Calculated properties

Formula & Space group & System & expt. & Theory & Remark & Result \\
\hline
simple cubic Ge & Pm-3m & (001) surface, 8.1 Å film & Ge (Fd-3m): surface energy = 1.06 J/m² ({111} implied) & RPBE & doubtful: it includes the strain energy of another functional's geometry & surface formation energy 0.35 J/m^2 \\
Ge5SiN8 & I-4 & neutral Ge vacancy (site 1 of 2), 28-atom cell, from the pure elements & - & LDA & doubtful: it includes the strain energy of another functional's geometry & energy of formation 9.23 eV \\
ordered HfGe0.5Si0.5Te & #115 & neutral O_{i} center, 24-atom supercell, referenced to the pure elements & - & PBE & doubtful: it includes the strain energy of another functional's geometry & energy of formation -2.10 eV \\
C2SbV & #160 & nanosheet, 1 layer thick & - & PBE+D2 & doubtful: it includes the strain energy of another functional's geometry & ΔH_f 0.80 eV per atom \\
(001)-oriented NaCl-type INa surface & - & 12.8 Å thin film & INa (Fm-3m): ionisation energy = 7.26 eV (photoelectric threshold) & PBE & - & VBM depth below vacuum 6.02 eV \\
(11-20)-oriented 2H-AlCuO2 surface & #194 & 5.7 Å thin film & - & PBEsol & - & E_vac − E_CBM 3.18 eV \\
NbS4Sn & #10 & nanosheet, 2L & - & PBEsol & - & mean density of states in a window of roughly ±0.2 eV centred on E_F 0.419 states/eV per atom \\
Ni2P2Y & #139 & - & a = 3.859, c = 9.332 Å (powder) & PBEsol & - & lattice constant a 3.829 Å; unit-cell parameter c 9.305 Å; crystallographic density D_x 6.530 g/cm³; ⟨d_NN⟩ 2.386 Å; shortest interatomic distance 2.247 Å \\
ordered TiSi0.875Ge0.125 & #10 & Al_{Si} center (site 5 of 5), site fraction 1/14 & - & PBEsol & - & mean density of states in a window of roughly ±0.4 eV centred on E_F 0.599 states/eV per atom \\
In2MgO6Zn2 & #160 & - & - & SevenNet-l3i5 (machine-learned potential) & - & ΔH_f -1.66 eV per atom \\
ClCu3S3Te & #160 & neutral Va_{Cu} center, 32-atom supercell, referenced to the pure elements & - & PBEsol & doubtful: it includes the strain energy of another functional's geometry & energy of formation 0.63 eV \\
ordered GeS0.25Se1.75 & #5 & neutral Va_{Ge} center (next to 4 Se), 36-site supercell & - & HSE06@PBE & - & calculated maximum bandgap in the neighbourhood of the Fermi energy 2.372 eV; calculated E_LUMO − E_HOMO 2.372 eV \\